DFT results

Within PBE, KH2PO3S (Cm) ((100)-plane biaxial strain: +2%) is found to have an effective mass of electrons of 0.46 m_e.
PdNi3Si4 (Pm) was studied in GFN1-xTB (tight binding) (remark: doubtful: it relaxed to a cell whose proportions differ from the given one's by over 8%), where its softest optical mode frequency at q = 0 (negative if unstable) equals 70.26 cm^-1.
TiSi2O6 (C222) was studied in LDA, where its volume per atom equals 15.2 Å³ per atom.
A 2D slab of antimony oxysulfide was studied in HSE06, where its computed E_g^dir equals 2.784 eV.
Within PBEsol, PbSi2C3 (P63mc) ((11-20)-plane biaxial strain: +3%) is found to have a volume per atom of 13.3 Å³ per atom.
CdMgO2 (P4/nmm) was studied in rev-vdW-DF2, where its softest optical mode frequency at q = 0 (negative if unstable) equals 79.62 cm^-1.
Within MACE-MPA-0 (machine-learned potential), TaMo5 (Cmmm) (+1% biaxial strain in the (001) plane) is found to have a volume per atom of 16.3 Å³ per atom.
Within PBE, Ni2La2Mg (P4/mbm) (+2% biaxial (001) strain at constant perpendicular cell length) (remark: doubtful) is found to have a density of states within about 0.2 eV of the Fermi energy of 0.807 states/eV per atom.
TiHf2C3 (P-3m1) was studied in WC, where its density of states within about 0.2 eV of the Fermi energy equals 0.146 states/eV per atom.
Within PBEsol, Ge7Si (Amm2) is found to have a volume per atom of 22.4 Å³ per atom.
Within MACE-MPA-0 (machine-learned potential), Mn2NdSi2 (I4/mmm) (under uniaxial strain of +0.75% in the [110] direction) is found to have a ΔE vs. the undeformed cell of 0.478 meV per atom and a uniaxial tensile stress (negative in compression) of 1.211 GPa.
Within PBEsol, Mn3PtZn4 (Cmmm) (spins alternating (100) planes) is found to have a total magnetic moment per atom of 0.00 μB per atom.
Within r2SCAN, Sn8CuAg (C222) is found to have a volume per atom of 24.8 Å³ per atom.
Within rev-vdW-DF2, GeSb2SeTe3 (R3m) (-2.25% axial strain along [11-20] at fixed cross-section) is found to have a ΔE vs. the undeformed cell of 3.997 meV per atom and a uniaxial tensile stress (negative in compression) of -1.937 GPa.
Within r2SCAN+rVV10+SOC, Ga2In2Se3Te (Cm) is found to have a computed E_g^dir of 0.673 eV.
Within PBE, potassium hexabromoselenate (Fm-3m) is found to have an effective mass of electrons of 0.39 m_e.
Within r2SCAN, magnesium sulfide (P63mc) is found to have a volume per atom of 22.6 Å³ per atom. As measured, MgS (Fm-3m) has a volume of 17.61 Å³/atom (diffraction).
Within WC+SOC, SnSi2CGe2 (P3m1) (at p = 15 GPa) is found to have a density of states within about 0.4 eV of the Fermi energy of 0.165 states/eV per atom.
hcp Au (P63/mmc) (+1.6% biaxial strain in the (11-20) plane) was studied in PET-OMat-S (machine-learned potential), where its softest optical mode frequency at q = 0 (negative if unstable) equals 24.63 cm^-1.
A 2D slab of copper monotelluride (ε_biax = +1.5% in plane) was studied in PET-OMAD-S (machine-learned potential), where its softest optical mode frequency at q = 0 (negative if unstable) equals 64.73 cm^-1.
Within PBE, GaAl2BAs4 (Cm) (at 2 GPa) is found to have a volume per atom of 20.9 Å³ per atom.
Within PBEsol, Sn2CuAu (Pmma) (shear strain of +3% between the [100] and [001] directions) is found to have a mean NN distance of 2.661 Å, a minimum distance from Au to its nearest neighbors of 2.664 Å and a maximum first-shell Au–neighbour separation r_max of 2.946 Å.
Within PBEsol, NbTiCrN3 (P3m1) ((0001)-plane biaxial strain: -2%) is found to have a density of states within about 0.2 eV of the Fermi energy of 0.433 states/eV per atom, a degree of spin polarisation around E_F of 0.65 %, a maximum local spin moment of 2.210 μ_B, a ΔE vs. the undeformed cell of 12.66 meV per atom and a mean in-plane stress (negative in compression) of -10.55 GPa.
Within r2SCAN, SiGe (R-3m) is found to have a computed E_g^dir of 0.829 eV.
Within PBEsol, Ga5PAs3Sb (R3m) is found to have a softest optical mode frequency at q = 0 (negative if unstable) of 37.66 cm^-1.
marcasite iron disulfide (Pnnm) ((001)-plane biaxial strain: +3%) was studied in PBE (remark: doubtful), where its orientationally averaged electronic relative permittivity ε_r,∞ equals 22.89 and its static refractive index n(0) averaged over directions equals 4.785. Experiment gives unstrained FeS2 (Pa-3) an electronic permittivity of 21.32 (infrared reflectivity oscillator fit) and a refractive index of 2.6 (at 550 nm).
Within PBEsol, Ge3Si (P-4m2) is found to have a softest optical mode frequency at q = 0 (negative if unstable) of 80.50 cm^-1.
Within PBE, cubic perovskite HgCsF3 ((001)-plane biaxial strain: -1%) is found to have a ΔE vs. the undeformed cell of 1.118 meV per atom and a mean in-plane stress (negative in compression) of -0.882 GPa.
Within PBE, HgNi3C (Pm-3m) is found to have a lattice constant a of 3.880 Å, a ρ of 11.05 g/cm³ and a mean NN distance of 2.101 Å.
MoWTe4 (P21/m) (under uniaxial strain of -1.2% in the [010] direction) was studied in PBE+D3(BJ), where its density of states within about 0.4 eV of the Fermi energy equals 0.341 states/eV per atom, its ΔE vs. the undeformed cell equals 1.248 meV per atom and its uniaxial tensile stress (negative in compression) equals -1.216 GPa.
Within PBE, L12 PdFe3 (Pm-3m) is found to have a density of states within about 0.2 eV of the Fermi energy of 1.117 states/eV per atom, a degree of spin polarisation around E_F of -76.24 %, a G_H of 20.64 GPa, a Hill-averaged Young's modulus of 59.39 GPa, an elastic tensor component C11 of 166.1 GPa and an elastic tensor component C12 of 159.6 GPa.
AlBiPAs (R3m) was studied in AM05 (remark: doubtful: it includes the strain energy of another functional's geometry), where its formation enthalpy equals -0.04 eV atom⁻¹.